Simulation summary

* Ca2LuSe2S (space group P-3m1): r2SCAN meta-GGA ρ_calc 5.25 g/cm^3, energy above the convex hull of competing phases 53 meV atom⁻¹, energy of cohesion 4.94 eV atom⁻¹, DOS(E_F) 0.21 per eV per atom
* BaPrCuS3 (space group Pnma): r2SCAN+rVV10 (remark: 4f moments left out) magnetic moment 0.0 μB per atom
* Ag5Te4 (space group Pmm2), start: r²SCAN: G0W0 from r2SCAN τ_e at 2 eV (G₀W₀) 14.8 fs, G0W0 electron inelastic mean free path at 2 eV 5.7 nm, G0W0 hole lifetime at 2 eV 1.9 fs, G0W0 hole inelastic mean free path at 2 eV 0.7 nm, G0W0 electron inelastic mean free path at 5 eV 0.9 nm
* Cs2NaP3O9 (space group R3): r2SCAN meta-GGA formation energy from the elements -2.4 eV atom⁻¹
* KNaAl2Te4 (space group P4/mcc): r2SCAN+rVV10 magnetic moment 0.0 μB per atom
* Cs2CdGeTe4(011) surface (space group Fddd): r2SCAN+rVV10 IP 4.3 eV
* K5CaGePO8 (space group P21), temperature: 300: Boltzmann equation in PET-MAD, on a structure that the potential relaxed and DFT didn't relative weight of the Wigner coherence term in κ_lat at room temperature (BTE with an ML interatomic potential) 57.67 %, 4-phonon scattering normalised by total scattering for heat-transporting modes at room temperature (phonon Boltzmann equation, MLFF) 16.7 %, phonon mean free path at which the normalized cumulative κ_L reaches 0.5 (BTE with an MLFF, T = 300 K) 3.3 nm, lattice thermal conductivity κ_a at room temperature (Boltzmann transport, ML potential) 0.66 W m⁻¹ K⁻¹, lattice contribution to the thermal conductivity along b at room temperature (Boltzmann transport, ML interatomic potential) 0.93 W m⁻¹ K⁻¹, lattice thermal conductivity along the c axis at room temperature (BTE, MLIP) 0.71 W m⁻¹ K⁻¹
* CuGaGeSiP4(103) surface (space group I-4): r2SCAN meta-GGA surface energy σ 1.0 J m⁻²
* TlLaO3 (space group P63cm): r2SCAN meta-GGA mean atomic volume 17 A^3/atom
* NaCaN4 (space group P4/mmm): DFT (PBEsol) mean atomic volume 13 A^3/atom
* Ba4PtSb2 (space group I-42d): r2SCAN+rVV10 formation energy from the elements -1.1 eV atom⁻¹
* TaNb8O (space group Fmmm): r2SCAN meta-GGA magnetic moment 0.0 μB per atom
* CuBe2BS4 (space group I-42m): r2SCAN+rVV10 mean atomic volume 14 A^3/atom
* ZrTl3 (space group I4/mmm): r2SCAN+rVV10 formation energy from the elements 0.0 eV atom⁻¹
* β-sodium trioxovanadate(V): r2SCAN+rVV10 calculated band gap 3.4 eV; vs experiment: NaVO3 (C2/c): band gap = 3.1 eV (powder, 295 K, diffuse reflectance)
* RuI3 (space group Pmmn), (021) surface: r2SCAN+rVV10 surface energy σ 0.2 J m⁻²
* As2SeS2 (space group P21/c): DD-r2SCANH with spin-orbit coupling smallest vertical gap relative to the band gap E_g, both from DD-r2SCANH 0.15 eV
* AgVS2 (space group Cm): r2SCAN+rVV10 (remark: the magnetic order is undecided) largest site-resolved magnetic moment 1.74 μB, J_s 0.32 T
* Ta3AsSe2 (space group P-62m): DFT (PBEsol) ρ_calc 12.56 g/cm^3, energy above the convex hull of competing phases 187 meV atom⁻¹, DOS(E_F) 0.53 per eV per atom
* CoAsTe(100) surface (space group P213), NM calculation: r2SCAN+rVV10 surface energy σ 1.1 J m⁻²
* ZnGa2SiN4 (space group I-4), temperature: 600, bands: hse06, doping: 21: Boltzmann transport at a constant relaxation time (r2SCAN's bands fitted to HSE06's, with spin-orbit coupling) p-type PF_max (600 K, τ = 10 fs) 61.7 μW/(cm K²), best-axis power factor S²σ at optimal hole doping at 600 K for a relaxation time of 10 fs 74.6 μW/(cm K²), ratio of the maximum p-type power factor along the best axis to the worst-axis power factor at the same carrier concentration and 600 K 2.0
* Cs2RbH3 (space group P-3m1): r2SCAN meta-GGA bulk modulus 10 GPa
* Pa4Ru7As6 (space group Im-3m): r2SCAN meta-GGA mean atomic volume 17 A^3/atom
* Mg5Al16O3 (space group I4/mmm): DFT (PBEsol) rigidity modulus 37 GPa, E-modulus 96 GPa